O₃W [Pm3̄m, #221], -1.5% uniaxial strain along [001]; GW (G0W0 from PBE); theoretical energy band gap: 0.9 eV; vs experiment: unstrained O3W (P21/c): band gap 2.75 eV
FeCo5 [P-3m1]; PBEsol; theoretical energy band gap: 0.0 eV
HfTi2NiSi4 [Pm]; WC; theoretical energy band gap: 0.0 eV
BrCs₂F [P4/mmm, #123]; WC; theoretical energy band gap: 4.4 eV
rocksalt CdS, started as rocksalt; r2SCAN; theoretical energy band gap: 0.6 eV; vs experiment: CdS (P63mc): band gap 2.58 eV (at 1.3 K)
Ge2BiSb3Te8 [Cm], at 4.5 GPa; r2SCAN; theoretical energy band gap: 0.0 eV
ilmenite-type MgGeO3 [R-3], at 2.5 GPa; rSCAN; theoretical energy band gap: 4.9 eV; vs experiment: MgGeO3 (Pbca) at ambient pressure: optical gap 5.68 eV (polycrystal, 295 K, diffuse reflectance)
Sn3GeO4 [Cm]; HSE06@PBE; theoretical energy band gap: 2.3 eV
CdI2-type Se₂Sn, +1.8% shear strain between [1-100] and [0001]; LDA; theoretical energy band gap: 0.5 eV; vs experiment: unstrained Se2Sn (CdI2 type (C6), P-3m1): band gap 1.0 eV (indirect)
LiNbO₃ [C2/m, #12]; PBE; theoretical energy band gap: 3.6 eV; vs experiment: LiNbO3 (R3c): band gap 3.9 eV
TiSnS4 [P-3m1], at 3 GPa; TASK; theoretical energy band gap: 0.4 eV
GaAl6PAs6 [Imm2], +3% shear strain between [010] and [100]; PBE; theoretical energy band gap: 1.3 eV